Calculations on PbAsO3 [Fm-3m] with PBE yield a V/N of 13.1 Å³/atom. Calculations on Sr2TiSnO6 [I4/m] with LDA yield a V/N of 12.3 Å³/atom. With LDA, we obtain for Sb [P63/mmc] a V/N of 26.1 Å³/atom. In experiments on it, the volume is 25.11 Å³/atom (diffraction). Calculations on SnPb6SeTe6 [R3m] with PBE yield a V/N of 34.2 Å³/atom. With vdW-DF-cx, we obtain for In4PAs3 [Pmm2] ((001) biaxial strain, ε = -2.4%) a V/N of 27.8 Å³/atom. Calculations on Sn2GeSiO8 [Cmm2] (-1% biaxial strain in the (001) plane) with MACE-MPA-0 (machine-learned potential) yield a V/N of 10.5 Å³/atom. Calculations on TaNbC2 [Cm] (-3% uniaxial strain along [100]) with PET-MAD-S 1.6 (machine-learned potential) yield a V/N of 11.1 Å³/atom. Calculations on cadmium tin oxide (CdSnO3) [C2/m] (under uniaxial strain of +1.2% in the [010] direction) with r2SCAN yield a V/N of 13.8 Å³/atom.